DFT results

## AlGa3P4 (space group P-43m), +1.5% biaxial strain in the (001) plane
GFN1-xTB (tight binding) results
energy relative to the unstrained cell: 3.151 meV/atom
mean in-plane stress, positive in tension: 1.517 GPa

## hexagonal InN, under biaxial strain of -2.25% in the (0001) plane
DFT (PBE) results
volume: 15.5 Å³ per atom
experiment: unstrained InN (P63mc): volume = 15.39 Å³/atom (diffraction)

## SnSi2Ge3 (space group C2221)
revPBE results
theoretical band gap: 0.26 eV

## Cs2Cd2Cl3Br3 (space group Pmm2, #25)
DFT (PBEsol) results
volume: 30.5 Å³ per atom

## FeCo9 (space group P-6m2, #187), 1.5 GPa
DFT (PBE) results
volume: 10.8 Å³ per atom

## SnGeS4, atomically thin sheet, in-plane uniaxial ε = -2%, ⊥ shortest lattice translation
HSEsol results
electron affinity: 5.52 eV

## In3GaP4 (space group P-43m)
SevenNet-0 (machine-learned potential) results
Vickers hardness (empirical estimate): 4.156 GPa
longitudinal speed of sound in a polycrystal: 4.625 km/s
transverse speed of sound in a polycrystal: 2.480 km/s
elastic Debye temperature: 282.1 K

## WTiSi (space group Cmcm)
DFT (LDA) results
density: 9.887 g/cm³
mean distance to the nearest neighbour: 2.572 Å
lattice constant a: 4.397 Å
lattice constant b: 8.623 Å
lattice constant c: 4.603 Å
mean distance from the Ti site to its 10 nearest neighbours: 2.710 Å

## FeSi-type RuGe, under biaxial strain of -0.75% in the (001) plane
DFT (PBEsol) results
density: 10.31 g/cm³
mean distance to the nearest neighbour: 2.444 Å
shortest distance from Ge to its first shell of neighbours: 2.444 Å
longest distance from Ge to its first shell of neighbours: 3.009 Å
strain normal to the (001) plane: 0.893 %

## HgCd2S2Se (space group P3m1, #156), -2.4% (0001) biaxial strain, out-of-plane dimension fixed
hybrid DFT (HSE06) results
theoretical band gap: 1.24 eV

## Ge3Si (space group P3m1, #156)
PET-MAD-S 1.6 (machine-learned potential) results
volume: 22.1 Å³ per atom

## Na3BN2 (space group P21/c, #14), under biaxial strain of -1.6% in the (100) plane
revTPSS results
hole mass (harmonic mean over directions): 2.886 m_e

## MoSb (space group P63/mmc, #194)
DFT (PBEsol) results
remark: doubtful
mean Fermi velocity: 3.530 10⁵ m/s

## CdGeNAs (space group P3m1, #156), 2 GPa
PET-OMAD-S (machine-learned potential) results
volume: 18.8 Å³ per atom

## TlScS2 (space group P63/mmc, #194)
DFT (LDA) results
theoretical smallest direct gap: 1.476 eV

## Ag3Cu3Sn2 (space group Pmm2, #25), under biaxial strain of +0.75% in the (100) plane
DFT (PBE) results
volume: 17.2 Å³ per atom

## L12 PtNi3 (space group Pm-3m)
EAM (force field) results
shear modulus (Hill average): 70.13 GPa
Young's modulus (Hill average): 189.4 GPa
elastic constant C11: 263.0 GPa
elastic constant C12: 185.1 GPa
elastic constant C44: 103.9 GPa
Poisson's ratio (Hill average): 0.350

## CuCl (space group Fm-3m, #225)
GFN1-xTB (tight binding) results
bulk modulus: 85 GPa
experiment: CuCl (cubic ZnS type, F-43m): bulk modulus = 40 GPa (mean cation polyhedral modulus, equals crystal's by symmetry)

## MnFeAl2 (space group P4/mmm)
DFT (PBE) results
net moment: 0.65 μB per atom
experiment: MnFeAl2 (alloy, Pm-3m): saturation moment per atom = 0.4725 μB (5 K, vibrating sample magnetometry)

## GeSiO4 (space group C2, #5)
DFT (LDA) results
remark: doubtful
hole mass (harmonic mean over directions): 3.141 m_e

## LaB2 (space group I4/mmm, #139), lattice fixed to that of LaC2
DFT (r2SCAN) results
density of states within about 0.2 eV of the Fermi level: 0.409 states/eV per atom
mean Fermi velocity: 7.134 10⁵ m/s

## HfTi3Si8 (space group Pmm2)
PBE+SOC results
density of states within about 0.4 eV of the Fermi level: 0.269 states/eV per atom

## MgSnO2 (space group P4mm)
PBE0@PBE results
theoretical smallest direct gap: 3.448 eV

## SnSi4C (space group P3m1)
DFT (LDA) results
density of states within about 0.2 eV of the Fermi level: 0.187 states/eV per atom

## ScGaO3 (space group C2/m, #12), +2.25% [001]/[010] shear strain
DFT (PBEsol) results
remark: doubtful
hole mass (harmonic mean over directions): 1.329 m_e

## Ag2CuIn (space group I-4m2, #119)
AM05 results
energy of formation: 0.02 eV per atom

## MgZr2P3Cl (space group P4/mmm, #123)
DFT (PBEsol) results
bulk modulus: 95 GPa

## Pt2NiCd (space group C2/m, #12), +1% (010) biaxial strain, out-of-plane dimension fixed
LDA (VWN) results
density of states within about 0.2 eV of the Fermi level: 0.979 states/eV per atom
mean Fermi velocity: 3.359 10⁵ m/s

## Ga2NP (space group R3m, #160), 3 GPa
DFT (PBE) results
volume: 15.7 Å³ per atom

## MnP-type NiSi (space group Pnma, #62), under biaxial strain of -1.5% in the (100) plane
DFT (LDA) results
density of states within about 0.2 eV of the Fermi level: 0.253 states/eV per atom
energy relative to the unstrained cell: 5.576 meV/atom
mean in-plane stress, positive in tension: -5.187 GPa

## Pb2SeTe (space group P3m1)
DFT (r2SCAN) results
volume: 40.1 Å³ per atom

## Ba2Au3Sb3O8 (space group R32, #155)
DFT (PBE) results
volume: 16.7 Å³ per atom